{"compound": "TiSiC2", "space_group": "R3m", "method": "PET-OMAD-S (machine-learned potential)", "bulk modulus K [GPa]": 180}
{"compound": "stishovite (silica)", "space_group": "P42/mnm, No. 136", "system": "at a pressure of 2.5 GPa", "method": "HSE06@PBE", "calculated smallest direct gap [eV]": 7.660, "measured": "SiO2 (P42/mnm) at ambient pressure: optical gap = 8.75 eV (single crystal, 290 K, optical absorption threshold)"}
{"compound": "La2ZnPbO6 (lanthanum zinc lead oxide)", "space_group": "P4/mmm, No. 123", "method": "MACE-MPA-0+D3(BJ) (machine-learned potential)", "softest optical mode frequency at q = 0 (negative if unstable) [cm⁻¹]": -202.2}
{"compound": "spinel zinc chromite", "system": "under biaxial strain of +2.4% in the (001) plane, other dimensions fixed", "method": "DFT (PBEsol)", "remark": "not the ground state", "maximum site-projected spin moment [μB]": 2.422, "ΔE vs. the undeformed cell [meV/atom]": 15.10, "mean biaxial stress (tension positive) [GPa]": 9.430}
{"compound": "W2Mo2STe7", "space_group": "Pm", "system": "-2% uniaxial strain along [100]", "method": "rev-vdW-DF2", "calculated band gap [eV]": 0.73}
{"compound": "CGeSi2", "space_group": "P3m1, No. 156", "method": "PET-OMAD-S (machine-learned potential)", "atomic volume [A^3/atom]": 15.0}
{"compound": "TiTaGeSi3", "space_group": "C222", "system": "-1.5% biaxial strain in the (010) plane", "method": "LDA+SOC", "density of states within about 0.4 eV of the Fermi energy [states/eV per atom]": 0.294}
{"compound": "zirconium nitride iodide", "space_group": "R-3m, No. 166", "system": "under biaxial strain of -0.5% in the (0001) plane", "method": "MACE-MPA-0+D3(BJ) (machine-learned potential)", "atomic volume [A^3/atom]": 20.7}
{"compound": "HfZr2N3 (hafnium zirconium nitride)", "space_group": "I4/mmm, No. 139", "method": "optB86b-vdW", "E_f [eV per atom]": -1.99}
{"compound": "H3ILi4O3", "space_group": "P21/m, No. 11", "method": "MACE-MPA-0 (machine-learned potential)", "softest optical mode frequency at q = 0 (negative if unstable) [cm⁻¹]": 39.22}
{"compound": "Al2Cs2O3S", "space_group": "R-3m, No. 166", "method": "DFT (PBE)", "atomic volume [A^3/atom]": 21.0}
{"compound": "silicon carbide", "space_group": "P-6m2, No. 187", "method": "GFN1-xTB (tight binding)", "atomic volume [A^3/atom]": 9.8, "measured": "SiC (R3m): volume = 10.35 Å³/atom (diffraction)"}
{"compound": "LaAgOSe", "space_group": "P3m1", "system": "on the lattice of LaAgOTe", "method": "hybrid DFT (HSE06)", "calculated band gap [eV]": 0.58}
{"compound": "Mo-Re compound Mo3Re7", "space_group": "P3m1, No. 156", "system": "at a pressure of 2.5 GPa", "method": "DFT (PBEsol)", "atomic volume [A^3/atom]": 14.8}
{"compound": "S3Se7Sn5", "space_group": "Cm, No. 8", "method": "HSE06@PBE", "calculated band gap [eV]": 1.24}
{"compound": "SrCd2As2", "space_group": "P-3m1", "system": "on the lattice of CaCd2As2", "method": "DFT (PBE)", "average nearest-neighbor distance [angstrom]": 2.799, "average distance from the Sr site to its 6 nearest neighbors [angstrom]": 3.122}